DFT results

Formula & Space group & Case & Theory & Remark & Result & measured \\
\hline
cubic zinc-blende AlN with 33.3% of the cations substituted by Zn and 16.7% by V & - & zero stress, one Al$_{24}$Zn$_{16}$V$_8$N$_{48}$ special quasirandom structure (SQS) & r²SCAN & not checked against measurements & unit-cell dimension a 4.454 Å & - \\
SrTiO$_3$ in its perovskite form & - & (001) film at 0% biaxial strain, space group Cc, pseudocubic axes a ≤ b & GGA-PBEsol & not checked against measurements; its symmetry isn't settled & length of lattice vector a 3.893 Å; lattice parameter b 3.893 Å; lattice parameter c 3.893 Å; V/Z 59.00 Å3; mean octahedron–anion–octahedron bond angle 170.3 degrees; max. cell-angle deviation from 90° 0.1 degrees & - \\
h-BN-like Al$_{0.83}$Sc$_{0.17}$N with 16.7% Lu substitution on the cation sublattice, layers constrained to be planar & - & zero stress, one Al$_{32}$Sc$_8$Lu$_8$N$_{48}$ special quasirandom structure (SQS) & LDA & not checked against measurements & unit-cell dimension a 3.434 Å; lattice constant c 4.313 Å & - \\
layered hexagonal (held flat) Al0.67Sc0.33N with Lu on 16.7% of the cation sites & - & stress-free, one quasi-random Al24Sc16Lu8N48 cell & LDA & not checked against measurements & unit-cell dimension a 3.494 Å; lattice constant c 4.370 Å & - \\
h-BN-like AlN with 4.17% La substitution on the cation sublattice, layers constrained to be planar & - & zero stress, one Al$_{46}$La$_2$N$_{48}$ special quasirandom structure (SQS) & r²SCAN+rVV10 & not checked against measurements & unit-cell dimension a 3.326 Å; lattice constant c 4.245 Å & - \\
Rh6Sn4B & P63/mmc & - & r²SCAN & - & length of lattice vector a 5.614 Å; lattice parameter c 13.755 Å & a = 5.6, c = 13.675 Å (diffraction) \\
wurtzite-type GaN with calcium substituted on 8.33% and titanium on 8.33% of the cation sites & - & zero stress, one Ga$_{40}$Ca$_4$Ti$_4$N$_{48}$ special quasirandom structure (SQS) & r²SCAN & not checked against measurements & unit-cell dimension a 3.246 Å; lattice constant c 5.216 Å & - \\
wurtzite-type GaN with strontium substituted on 4.17% and titanium on 4.17% of the cation sites & - & zero stress, one Ga$_{44}$Sr$_2$Ti$_2$N$_{48}$ special quasirandom structure (SQS) & LDA & not checked against measurements & unit-cell dimension a 3.189 Å; lattice constant c 5.172 Å & - \\